crystal  symmetry  system  method  remark  result  measured
ordered Ti₀.₂₅Hf₀.₇₅Se₀.₅Te₁.₅  P3m1, #156  -  LDA  doubtful: it includes the strain energy of another functional's geometry  E_form -0.74 eV atom⁻¹  -
AgTlI₂  I4/mcm, #140  -  SevenNet-0 (machine-learned potential)  without LO-TO splitting  highest Γ-point phonon frequency 105 cm-1  -
Ta2C  P-31m  -  r²SCAN  doubtful: it includes the strain energy of another functional's geometry  E_form -0.66 eV atom⁻¹  Ta2C (P-3m1): formation enthalpy -203 kJ/mol (298 K)
Sc₃GaO₆  R3, #146  -  r²SCAN  doubtful  direction-averaged hole mass m_h (harmonic mean) 1.301 m_e  -
MnBi₂O₆  P4₂/mnm, #136  -  r²SCAN  -  net magnetization 0.29 μB/atom  -
SnSiGe  Cm, #8  (100) plane strained biaxially by +0.8%  PBE  -  longest center-to-vertex distance in the Ge coordination polyhedron 2.693 Å; relative change in the (100) interplanar spacing -0.361 %  -
GeO  Cmc21  -  HSE06  -  calculated band gap 2.75 eV  -
ZrWC2  P4/mmm  -  r²SCAN  -  N(E_F) 0.350 states/eV per atom; mean Fermi speed 7.720 10⁵ m/s  -
GeSi4  R-3m  +3.6% shear strain between [11-20] and [1-100]  PBEsol  -  strain-induced change in total energy 5.279 meV atom⁻¹; σ_shear 2.287 GPa  -
ilmenite-type MnSnO₃  -  -  PBE+U  -  a-axis length 5.437 Å; unit-cell edge length c 14.74 Å  a = 5.359, c = 14.505 Å (diffraction)
TaWSe4  -  sheet, +4.8% uniaxial strain along a shortest lattice vector  PBE  -  a-axis length 3.566 Å; lattice parameter b 5.822 Å; mean nearest-neighbor separation 2.569 Å; thickness between the outermost atoms 3.351 Å; shortest Ta–neighbor distance in the first coordination shell 2.603 Å; longest center-to-vertex distance in the Ta coordination polyhedron 2.612 Å  -
cubic perovskite SrNbO₃  -  -0.5% uniaxial deformation along [110]  LDA  without LO-TO splitting  highest Γ-point phonon frequency 668 cm-1  -
ordered Ga₂S₁.₅Te₁.₅  Immm, #71  P = 1 GPa  r²SCAN  -  volume 21.9 Å^3/atom  -
MoO₂  Fd3̄m, #227  -  SCAN  doubtful: it includes the strain energy of another functional's geometry  E_form -1.69 eV atom⁻¹  MoO2 (P21/c): formation enthalpy -588 kJ/mol (298 K)
AlB₄N₄P  R3m, #160  -  LDA  -  E_form -1.15 eV atom⁻¹  -
BeZnSnGeP₄  I4̄, #82  sheared by +0.75% between the [001] and [110] axes  r²SCAN  -  calculated band gap 1.29 eV  -
TiHf2NbO8  Cmm2  -  PET-OMat-S (machine-learned potential)  -  wavenumber of the lowest-lying optical phonon at the Brillouin zone centre (negative if imaginary) 95.75 cm-1  -
Cs₂YAsSe  P6̄m2, #187  +0.8% uniaxial deformation along [112̄0]  PBE  -  volume 48.0 Å^3/atom  -
HfCoRuSi2  Cmme  -  r²SCAN  -  volume 14.2 Å^3/atom  -
ordered Na₀.₅Li₀.₅TaS₃  R32, #155  -  PET-OMAD-S+D3(BJ) (machine-learned potential)  -  volume 19.2 Å^3/atom  -
K2PtC2  P-3m1  +3% uniaxial strain along [11-20], other dimensions held  r²SCAN  doubtful  direction-averaged hole mass m_h (harmonic mean) 0.470 m_e  -
PBr₃  P6₃, #173  (0001) plane strained biaxially by +1%  r²SCAN+D3(BJ)  -  strain-induced change in total energy 0.117 meV atom⁻¹; average in-plane normal stress (+ tensile, − compressive) 0.085 GPa  -
GeInSbSe₄  R3m, #160  keeping the GeBiSbSe₄ lattice  PBE+D3(BJ)  -  calculated band gap 0.00 eV  -
NbTi₃O₈  Immm, #71  (001) plane strained biaxially by -0.5%  PBEsol  doubtful: the average over energy may be far from the value at the Fermi level itself, and can even change the other way  electronic DOS in a window of about ±0.4 eV centered on the Fermi energy 0.351 states/eV per atom  -
ScGaO₃  Cm, #8  -  HSE03  -  calculated band gap 4.39 eV  -
AgNiIn₂  Pmm2, #25  P = 16 GPa  LDA  -  volume 15.3 Å^3/atom  -
ordered Ge₀.₁₂₅Si₀.₈₇₅  Amm2, #38  P = 6 GPa  PBEsol  -  longest center-to-vertex distance in the Si coordination polyhedron 2.343 Å; ΔV/V -5.664 %  -
NbS₂  R3m, #160  P = 8 GPa  optB88-vdW  -  electronic DOS in a window of about ±0.2 eV centered on the Fermi energy 0.864 states/eV per atom; mean Fermi speed 2.556 10⁵ m/s  -
Mg₂CdPb  Pmm2, #25  (100) plane strained biaxially by -3%  MACE-MPA-0 (machine-learned potential)  -  volume 24.1 Å^3/atom  -
wurtzite AlSb  -  (101̄0) plane strained biaxially by -2%  PBE  -  volume 29.4 Å^3/atom  unstrained AlSb (F-43m): volume 28.86 Å³/atom (diffraction)
sinoite (Si₂N₂O)  -  -  GLLB-SC  -  calculated E_g^dir 7.881 eV  -
ordered Sn₀.₅Ge₀.₅  R3m, #160  -  PBEsol  -  volume 28.8 Å^3/atom  -